{"formula": "Mg2TiSiO6", "sg": "R3", "case": "+2.4% strain applied along the [11-20] axis", "xc": "GGA-PBEsol", "atomic volume [A^3/atom]": 9.4}
{"formula": "orthorhombic tridymite (silicon dioxide)", "sg": "C222_1", "xc": "MACE-MPA-0 (machine-learned potential)", "atomic volume [A^3/atom]": 15.8, "expt.": "volume = 15.08 Å³/atom (diffraction)"}
{"formula": "hafnium orthosilicate (HfSiO4)", "sg": "Cmmm", "xc": "r²SCAN", "atomic volume [A^3/atom]": 10.1, "expt.": "HfSiO4 (I41/amd): volume = 10.73 Å³/atom (diffraction)"}
{"formula": "HfV5CN5", "sg": "P3m1", "xc": "r²SCAN", "atomic volume [A^3/atom]": 9.3}
{"formula": "EuTiO2S", "sg": "P4/mmm", "xc": "GGA-PBEsol", "atomic volume [A^3/atom]": 14.6}
{"formula": "ordered SrS0.25Se0.75", "sg": "R-3m", "case": "+1% strain applied along the [11-20] axis", "xc": "PET-OMat-S (machine-learned potential)", "atomic volume [A^3/atom]": 30.6}
{"formula": "LiCo2S4", "sg": "Fd-3m", "xc": "DFT-LDA", "atomic volume [A^3/atom]": 14.7}
{"formula": "LuNi4P2", "sg": "P4_2/mnm", "xc": "GGA-PBEsol", "atomic volume [A^3/atom]": 12.2}
{"formula": "Cd3Br4Cl2", "sg": "P-1", "xc": "MACE-MPA-0+D3(BJ) (machine-learned potential)", "atomic volume [A^3/atom]": 27.6}
{"formula": "Nb2WRuO8", "sg": "Cmm2", "case": "-1% biaxial strain in the (001) plane", "xc": "GGA-PBE", "atomic volume [A^3/atom]": 11.4}
{"formula": "fluorite zirconium dioxide", "xc": "r²SCAN", "atomic volume [A^3/atom]": 11.0, "expt.": "volume = 11.34 Å³/atom (diffraction)"}
{"formula": "Pb2HfTiO6", "sg": "P4mm", "case": "-0.8% biaxial strain in the (110) plane", "xc": "MACE-MPA-0 (machine-learned potential)", "atomic volume [A^3/atom]": 13.8}